Calculated properties

36H-silicon carbide, +3% uniaxial deformation along [0001] | LDA | calculated smallest direct gap: 2.881 eV; vs observed: unstrained SiC (3C, F-43m): smallest direct gap 5.8 eV (X5v-X1c critical point transition, assigned with band calculation, reflectivity)
Fe4Cd3Ge (P4/mmm) | PBEsol | lowest optical phonon at the zone centre (negative if imaginary): 63.93 cm⁻¹
Ti₄Co₂AgIn₄ intermetallic (#10) | PBEsol | formation energy: -0.28 eV/atom
ordered Ba₀.₅Sr₀.₅Tl₂O₂ (#10) | rVV10 | formation energy: -1.58 eV/atom
yttrium zirconium nitride (Y₄ZrN₅) (#87) | LDA | density of states within about 0.2 eV of the Fermi level: 0.148 states/eV per atom
Al3SiCP2N (Pm) | PBEsol (remark: doubtful) | mean electron effective mass: 0.30 m_e
ScAsS4 (I-4) | HISS+SOC | calculated band gap: 2.84 eV
sodium beryllium antimonide (NaBeSb) (#129), constrained to the NaBeAs lattice | r²SCAN (remark: doubtful: two programs disagree under PBEsol) | mean electron effective mass: 0.46 m_e
Pb6CdSnSe8 (P2/m) | AM05 (remark: doubtful: it includes the strain energy of another functional's geometry) | formation energy: -0.55 eV/atom
LaMnSbO₆ (#149) | mBEEF | net magnetic moment: 0.33 μB/atom
CuNi₂IO₆ (#146) | r²SCAN (remark: doubtful) | elastic constant C44: 25.55 GPa | Poisson's ratio (Hill average): 0.396 | longitudinal speed of sound in a polycrystal: 5.805 km/s | transverse speed of sound in a polycrystal: 2.410 km/s | elastic Debye temperature: 368.1 K
ordered Mg₀.₅Cd₀.₅Se₀.₅Te₀.₅ (#160) | GW (G0W0@r2SCAN) | calculated band gap: 2.17 eV
ordered Si₀.₃₇₅Ge₀.₆₂₅O₂ (#1), under an applied pressure of 1.5 GPa | HSE06 | calculated band gap: 5.99 eV
MnV₄Co₂Pd intermetallic (#139) | PBEsol+DMFT | largest lasting moment of a d shell in the paramagnet: 0.818 μB | largest instantaneous moment of a d shell: 1.988 μB | mass enhancement of the quasiparticles: 2.001
Nb₄Mn intermetallic (#87) | HSE06 | lowest optical phonon at the zone centre (negative if imaginary): 151.1 cm⁻¹
FeRhPt (I4mm), +2.4% shear strain between [001] and [100] | r²SCAN (remark: not the ground state) | net magnetic moment: 1.50 μB/atom
Nb₂Pd intermetallic (#69) | rev-vdW-DF2 | calculated band gap: 0.00 eV
hexagonal InGaO3 (P63/mmc), on the lattice of InAlO3 | PBEsol | bulk modulus: 239 GPa
Na₂Li₂CaBi₂ intermetallic (#166) | r2SCAN+SOC | hole mass (harmonic mean over directions): 0.100 m_e
tin platinum selenide (SnPt₃Se₈) (#12) | rev-vdW-DF2 (remark: doubtful: it relaxed to a cell whose proportions differ from the given one's by over 8%) | volume: 22.0 Å³/atom
Sn2CdS3 (Cmmm), Cmmm order | PBEsol | volume: 22.3 Å³/atom
NbRh intermetallic (#65) | PBEsol | volume: 15.4 Å³/atom; vs observed: NbRh (P4/mmm): volume 15.38 Å³/atom (diffraction)
Sn₂As₂Te₅ (#164) | r2SCAN+rVV10 | formation energy: -0.10 eV/atom
barium iron tin oxide (Ba₃FeSn₂O₉) (#164), under an applied pressure of 5 GPa | PBEsol | density of states within about 0.4 eV of the Fermi level: 0.155 states/eV per atom | spin polarisation near the Fermi level: 17.27 % | largest spin moment on one atom: 3.011 μB
Ti4AlGa (Cmmm) | PBEsol | reflectance at 589 nm: 58.24 % | refractive index at 589 nm: 3.292 | extinction coefficient at 589 nm: 3.621 | refractive index at 193 nm: 1.577 | extinction coefficient at 193 nm: 2.518
Mg2Ta2O7 (C2/m) | SG4 | hole mass (harmonic mean over directions): 1.613 m_e
nickel silicide (Ni₄Si) (#129), constrained to the Pt₄Si lattice | r²SCAN | density of states within about 0.2 eV of the Fermi level: 1.061 states/eV per atom | spin polarisation near the Fermi level: -62.09 % | largest spin moment on one atom: 0.932 μB
ordered In₀.₈Al₀.₂P₀.₂Sb₀.₈ (#160) | r²SCAN | volume: 32.1 Å³/atom
rubidium manganese niobium oxide (Rb₂Mn₂Nb₄O₁₃) (#12) | PBE+U | net magnetic moment: 0.48 μB/atom
Ge₂N₂O (#36), +1.5% uniaxial deformation along [100] | PET-MAD-S 1.6 (machine-learned potential) | energy relative to the unstrained cell: 1.584 meV/atom | uniaxial stress, positive in tension: 2.475 GPa
C₄H₆I₂N₂Zn (#63), under an applied pressure of 1 GPa | rVV10 | lowest optical phonon at the zone centre (negative if imaginary): -198.0 cm⁻¹
barium lead manganese oxide (BaPbMnO₄) (#107) | MS-PBEl | hole mass (harmonic mean over directions): 0.782 m_e | largest spin moment on one atom: 2.636 μB